Calculated properties

* cubic EuB6 (europium hexaboride) (space group #221): DFT (PBEsol) (remark: without LO-TO splitting) top zone-centre optical mode 1286 cm⁻¹; vs experimental value: highest zone-centre phonon 1264 cm⁻¹ (single crystal, 300 K, Raman scattering)
* rhombohedral ordered Hf0.6Ti0.4N (space group #166), under uniaxial strain of +2% in the [0001] direction, other dimensions fixed: PET-OMAD-S (machine-learned potential) elastic strain energy 4.699 meV/atom, σ (uniaxial, tension positive) 7.133 GPa
* rhombohedral ordered NiPS1.5Se1.5 (space group #146): DFT (LDA) (remark: doubtful: it includes the strain energy of another functional's geometry) E_form -0.20 eV per atom
* Li3SbTe4 (space group Pm-3m): PET-OMat-S (machine-learned potential) E_form -0.30 eV per atom
* trigonal ZrSiC2 (space group #156), 25% unlike-species pairs, P3m1 ordering: PET-OMat-S (machine-learned potential) E_form -0.06 eV per atom
* hexagonal ordered W0.5Mo0.5Te2 (space group #187), under an applied pressure of 4.5 GPa: rev-vdW-DF2 a 3.481 Å, lattice constant c 13.46 Å, density ρ 9.287 g/cm^3, mean nearest-neighbour distance 2.719 Å
* orthorhombic FeCoB (space group #46), (001) biaxial strain, ε = +0.8%: DFT (PBEsol) cell volume per atom 8.6 Å3/atom
* tetragonal Bi3Sr2K5 (space group #139): MACE-MPA-0 (machine-learned potential) C44 8.35 GPa, VRH Poisson's ratio 0.259, longitudinal wave velocity of the polycrystalline aggregate 2.595 km/s, transverse acoustic velocity vT in polycrystalline form 1.481 km/s, Debye temperature from elastic constants 138.0 K
* tetragonal Pd3Pt3Fe2 (space group #99): PET-OMat-S (machine-learned potential) cell volume per atom 14.8 Å3/atom
* tetragonal ScLa3O4Cl4 (space group #107): MACE-MPA-0 (machine-learned potential) cell volume per atom 18.9 Å3/atom
* rhombohedral TiPTe3 (space group #148): DFT (LDA) D(E) averaged from about 0.2 eV below to about 0.2 eV above EF 0.945 states/eV per atom, maximum site-projected spin moment 0.018 Bohr magnetons, spin polarization near the Fermi level 15.58 %
* cubic PbTiO3 (space group Pm-3m): DFT (PBE) cell volume per atom 12.5 Å3/atom; vs experimental value: PbTiO3 (P4mm): volume 12.66 Å³/atom (90 K, diffraction)
* rhombohedral Hf3Si3N8 (space group #166): PET-OMat-S+D3(BJ) (machine-learned potential) E_form -1.21 eV per atom
* trigonal Ge2Y2Te5 (space group #164), uniaxial [1-100] strain of -1.5%: DFT (PBE) computed lowest direct band-gap energy E_dir 0.911 eV
* orthorhombic MoTi (space group #65): optB88-vdW D(E) averaged from about 0.2 eV below to about 0.2 eV above EF 1.161 states/eV per atom, mean carrier speed at the Fermi energy 4.594 10⁵ m/s
* monoclinic SnPb4S2Te3 (space group #12), (001) plane strained biaxially by +1%, remaining dimensions unchanged: DFT (PBEsol) mean nearest-neighbour distance 2.999 Å, d_min(Te–first shell) 3.125 Å, maximum first-shell bond length around tellurium 3.299 Å
* rhombohedral Al3PtPd3Ge (space group #146): DFT (PBEsol) cell volume per atom 14.5 Å3/atom
* cubic Ga2RuLi (space group #225): PET-OMat-S (machine-learned potential) E_form -0.34 eV per atom
* tetragonal Ni5Pd4Fe2Mn (space group #99), (110) biaxial strain, ε = -2.4%: DFT (PBEsol) a 3.709 Å, lattice constant c 10.43 Å, density ρ 10.26 g/cm^3, mean nearest-neighbour distance 2.492 Å, d_min(Fe–first shell) 2.399 Å, maximum first-shell bond length around iron 2.683 Å
* orthorhombic AlCuSiO4 (space group #24), under an applied pressure of 3 GPa: DFT (r2SCAN) average electron effective mass 0.46 m₀
* monoclinic Ta2ScLuO8 (space group #8), uniaxial [100] strain of -1%: PW91 computed lowest direct band-gap energy E_dir 4.016 eV
* BaAl2SnO6 (space group R32), at 4.5 GPa: DFT (PBE) average electron effective mass 0.19 m₀
* monoclinic NbVO4 (space group #4): DFT (PBEsol) a 5.529 Å, b 4.701 Å, lattice constant c 5.540 Å, density ρ 5.325 g/cm^3, mean nearest-neighbour distance 1.974 Å, β (conventional cell) 115.8 deg
* monoclinic GaInO3 (space group #8), (001) biaxial strain, ε = +2.4%: DFT (PBEsol) a 12.82 Å, b 3.307 Å, lattice constant c 5.998 Å, density ρ 6.193 g/cm^3, mean nearest-neighbour distance 1.947 Å, d_min(In–first shell) 2.004 Å